Computed values

PBEsol gives monoclinic IrNiGe2 (space group P2_1/m, no. 11) a volume of 14.5 Å³/atom.
PET-OMAD-S (machine-learned potential) gives Pb2SSe (space group R-3m) a volume of 27.1 Å³/atom.
PBE predicts that hexagonal WSn2 (space group P6_222, no. 180) has a volume of 19.9 Å³/atom.
MACE-MPA-0 (machine-learned potential) gives Y2Re4Si2BC (space group C2/m) a volume of 16.0 Å³/atom.
PBEsol predicts that orthorhombic Co4SiV (space group Pmc2_1, no. 26) has a volume of 10.5 Å³/atom.
MEAM (force field) gives fcc silver a volume of 16.9 Å³/atom. In experiments on Ag (Fm-3m), the volume is 16.87 Å³/atom (diffraction).
PET-OMAD-S (machine-learned potential) predicts that rhombohedral ordered In0.4Ga0.6P0.2As0.8 (space group R3m, no. 160) has a volume of 24.4 Å³/atom.
PET-MAD-S 1.6 (machine-learned potential) gives orthorhombic indium tantalate (space group Cmcm, no. 63) a volume of 14.8 Å³/atom. Experiment gives InTaO4 (P2/c) a volume of 11.98 Å³/atom (diffraction).
LDA predicts that Ga2BSbP2 (space group P1) has a volume of 18.4 Å³/atom.
PET-OMat-S (machine-learned potential) gives α-cristobalite silica (space group P4_32_12, no. 96) a volume of 15.3 Å³/atom. Measurements on SiO2 (P43212) find a volume of 14.36 Å³/atom (301 K, diffraction).
MACE-MPA-0 (machine-learned potential) predicts that BeTi (space group R-3m) has a volume of 12.5 Å³/atom.
LDA predicts that alpha-quartz germania has a volume of 12.8 Å³/atom. Measurements on it find a volume of 13.53 Å³/atom (diffraction).